Simulation summary

Calculations on α-trigermanium tetranitride (under uniaxial strain of -1.2% in the [112̄0] direction) with DFT (r2SCAN) yield a lowest optical phonon at the zone centre (negative if imaginary) of 117.3 cm⁻¹, a mean electronic relative permittivity of 4.767 and a long-wavelength refractive index (mean over directions) of 2.183. Experiment gives unstrained Ge3N4 (Fd-3m) a refractive index of 2.4 (Brillouin scattering combined with laser ultrasonics). Calculations on RbMgP [P4/nmm] with DFT (PBEsol) yield an elastic Debye temperature of 284.6 K. With optB88-vdW, we obtain for Br₃Cs₂HgI [Immm] a theoretical smallest direct gap of 1.399 eV. Calculations on N₃RuTiZr [P312] with HISS yield a volume of 10.4 Å³ per atom.